We ran revTPSS on TaNi3GeSi3 (Pm) (+0.75% biaxial strain in the (001) plane) and found that its volume is 13.2 A^3/atom. We ran DFT-PBE on Hf2VSe3Te3 (P3m1) and found that its electronic density of states near the Fermi level (within about 0.2 eV) is 0.439 states/eV per atom, its spin polarization P close to the Fermi level is 48.05 % and its maximum local spin moment is 1.337 μB. When ordered Hf0.25Zr0.5Ti0.25O2 (P-4m2, tetragonal) is calculated with DFT-PBE (remark: doubtful: it includes the strain energy of another functional's geometry), the enthalpy of formation is -3.28 eV/atom. In experiments on NbMn2 (P63/mmc), the formation enthalpy is -45.04 kJ/mol (C14 Laves, MgZn2-type, 298 K, drop isoperibolic calorimetry in Ni bath). We ran DFT-PBE on C14 NbMn2 (remark: doubtful: it includes the strain energy of another functional's geometry) and found that its enthalpy of formation is -0.17 eV/atom.